DFT results

optB88-vdW predicts that ordered W0.5Mo0.5S2 (P-6m2, hexagonal) (+2% [11-20] uniaxial strain) has a volume of 19 Å³/atom. PET-OMAD-S (machine-learned potential) predicts that GaAl2As2Sb (P3m1, trigonal) has a volume of 25 Å³/atom. Experiment gives unstrained Te (P3121) a volume of 33.94 Å³/atom (diffraction). PBE+D3(BJ) predicts that trigonal tellurium (P3121, trigonal) ((0001) in-plane biaxial strain of +2%) has a volume of 33 Å³/atom. SevenNet-0 (machine-learned potential) predicts that ordered In0.8Al0.2N (I4/mmm, tetragonal) has a volume of 12 Å³/atom. GGA-PBE predicts that Pd7Ni2Cu19 (P4/mmm, tetragonal) has a volume of 13 Å³/atom. PET-OMAD-S (machine-learned potential) predicts that ordered Sn0.5Ge0.5 (P3m1, trigonal) has a volume of 29 Å³/atom. MACE-MPA-0 (machine-learned potential) gives YScIn2O6 (P-3m1, trigonal) a volume of 14 Å³/atom. GGA-PBEsol gives ordered Ge0.2Si0.8 (R3m, rhombohedral) (-2.25% [11-20] uniaxial strain) a volume of 20 Å³/atom.